hybrid DFT (HSE06) predicts that orthorhombic Rb₂LiBi [Cmcm] (-2% biaxial strain parallel to (001)) has a cell volume per atom of 40.6 A^3/atom. hybrid DFT (HSE06) predicts that tetragonal RbZn₄P₂As [P4/mmm] has a cell volume per atom of 21.8 A^3/atom. DFT (r2SCAN) gives hexagonal Ti₂AlN [P6₃/mmc] (-1% strain applied along the [11̄00] axis) a cell volume per atom of 13.0 A^3/atom. DFT (PBEsol) predicts that trigonal In₃GaSb₂As₆ [P3m1] has a cell volume per atom of 28.1 A^3/atom. SevenNet-l3i5 (machine-learned potential) predicts that hexagonal MnAl₂ [P6/mmm] (remark: not the ground state) has a cell volume per atom of 14.3 A^3/atom. DFT (LDA) gives rhombohedral ZrTaFeAl₃ [R3m] a cell volume per atom of 15.0 A^3/atom. hybrid DFT (HSE06) gives orthorhombic LaNi₄Zn [Cmmm] a cell volume per atom of 14.6 A^3/atom. SevenNet-0 (machine-learned potential) predicts that monoclinic Na₂AcYSe₄ [P2/m] has a cell volume per atom of 28.7 A^3/atom. r2SCAN+D3(BJ)-ATM predicts that IrN2 [P21/c] (+1.2% biaxial strain in the (010) plane) has a cell volume per atom of 9.3 A^3/atom. OFR2 predicts that cubic La₃InC [Pm3̄m] has a cell volume per atom of 28.0 A^3/atom. DFT (r2SCAN) gives tetragonal perovskite SrHfO₃ (+0.75% biaxial strain parallel to (110)) a cell volume per atom of 13.8 A^3/atom. DFT (r2SCAN) gives trigonal Ga₃AlAsSb₃ [P3m1] (-1% strain applied along the [112̄0] axis) a cell volume per atom of 27.3 A^3/atom. PET-OMAD-S (machine-learned potential) predicts that Ba2HgIn [Fm-3m] has a cell volume per atom of 35.8 A^3/atom. MS-B86bl predicts that tetragonal LaAu₂ZnAl [I4̄m2] has a cell volume per atom of 20.9 A^3/atom. DFT (r2SCAN) predicts that trigonal ZrMn₂O₆ [P3̄1m] (external pressure of 7.5 GPa) (remark: not the ground state) has a cell volume per atom of 10.0 A^3/atom. In experiments on HgSe (F-43m), the volume is 28.15 Å³/atom (diffraction). DFT (PBEsol) predicts that zinc-blende HgSe [F-43m] has a cell volume per atom of 29.0 A^3/atom. DFT (r2SCAN) gives orthorhombic Hf₃TiIn [Imm2] (+2% strain applied along the [100] axis) a cell volume per atom of 21.2 A^3/atom. MACE-MPA-0+D3(BJ) (machine-learned potential) predicts that monoclinic ScBiSe₂Cl₂ [Cm] has a cell volume per atom of 27.5 A^3/atom. DFT (PBEsol) gives monoclinic HgZn₂Se₃ [C2] a cell volume per atom of 21.9 A^3/atom. DFT (r2SCAN) predicts that tetragonal MgSnBi₂ [I4̄2d] has a cell volume per atom of 37.6 A^3/atom. HSE12 predicts that monoclinic Sn₅GeSi₃C [Cm] (-1.5% biaxial strain parallel to (001)) has a cell volume per atom of 24.1 A^3/atom. DFT (PBEsol) predicts that tetragonal GaAl₂P₂Sb [I4̄m2] has a cell volume per atom of 22.9 A^3/atom. DFT (LDA) predicts that Ta₂GaC MAX phase [P6₃/mmc] has a cell volume per atom of 13.7 A^3/atom. DFT (r2SCAN) gives In4GaP5 [I-4] a cell volume per atom of 24.5 A^3/atom.